Simulation summary

formula  space group  case  theory  remark  result  experiment
ordered InGa₀.₅Al₀.₅O₃  R3  point defect Ga(In)[0] (site 1 of 2), 40-atom supercell, referenced to the pure elements  r2SCAN  doubtful: it includes the strain energy of another functional's geometry  energy of formation -0.15 eV  -
WC-type niobium(III) nitride  -  point defect Ta(Nb), 1 of 18 replaced  PBE  -  energy of substitution -0.01 eV  -
rock salt lead monoselenide  Fm3̄m  point defect Bi(Pb), doped with 25% bismuth  PBE  -  a-axis lattice constant 6.202 Å; mean dopant–neighbour distance over the 6 closest atoms 3.101 Å; change in cell volume per atom -0.577 %  -
HfSeTe  -  sheet  PBEsol  -  a-axis lattice constant 3.795 Å; geometric thickness (center to center of the outermost atoms) 3.335 Å  -
rock salt indium(II) telluride  -  -  PET-MAD-S 1.6 (machine-learned potential)  -  average volume per atom 30.3 Å³ per atom  volume 29.22 Å³/atom (diffraction)
Al₂CuAg  -  (110) film, thickness ≈ 8 Å, Au substituted for the outermost Ag  PBEsol  doubtful  average DOS within approximately ±0.2 eV of the Fermi level 0.357 states/eV per atom  -
Al3In5Ga2As4Sb6  Pm  -  PET-MAD-S 1.6 (machine-learned potential)  -  aggregate compressional wave velocity VP 4.073 km s⁻¹; transverse sound velocity vt of the polycrystalline aggregate 2.242 km s⁻¹; elastic Debye temperature θD 241.2 K  -
ordered Cd₀.₂Zn₀.₈Te₀.₅S₀.₁Se₀.₄  Pm  -  PET-OMat-S (machine-learned potential)  -  enthalpy of formation -0.56 eV/atom  -
LiSbSe₂  R3̄m  point defect V(Se)[0], 28 atoms/cell  PBE+D3(BJ)  -  calculated maximum gap around the Fermi energy 0.704 eV; calculated energy of the lowest unoccupied state relative to the highest occupied state 0.704 eV  -
PbSi2Ge3  Imm2  (010) surface, 12.2 Å film  PBE  -  E_vac − EF 4.43 eV  -
NiCoFe₂B₂  Fmm2  (110)-oriented surface, 3.6 Å thick layer  PBEsol  -  ⟨dNN⟩ 1.960 Å; film thickness t from the outermost nuclear positions 2.484 Å; shortest interatomic distance 1.830 Å  -
15R-SiC  R3m  B substituting for C (site 1 of 5), 1 in 20  r2SCAN  doubtful: it includes the strain energy of another functional's geometry  energy of substitution 2.43 eV  -
FeCrSeTe  P3m1  (112̄0)-oriented surface, 7.7 Å thick layer  PBEsol  -  ⟨dNN⟩ 2.433 Å; film thickness t from the outermost nuclear positions 6.882 Å; shortest interatomic distance 2.337 Å  -
PtTe  R3̄m  (101̄1)-oriented surface, 6.8 Å thick layer  PBEsol  -  E_vac − EF 4.38 eV  -
KRb₂AsCl₅F  I4mm  -  PBEsol+D3(BJ)  doubtful: it includes the strain energy of another functional's geometry  formation energy referenced to the Fm3̄m phases of Rb₂KAsF₆ and Rb₂KAsCl₆ -5.933 meV per atom  -
ordered Ta₀.₅Nb₀.₅C  P4/mmm  (110)-oriented surface, 8.9 Å thick layer  MACE-MPA-0 (machine-learned potential)  -  E_surf 1.74 J/m²  -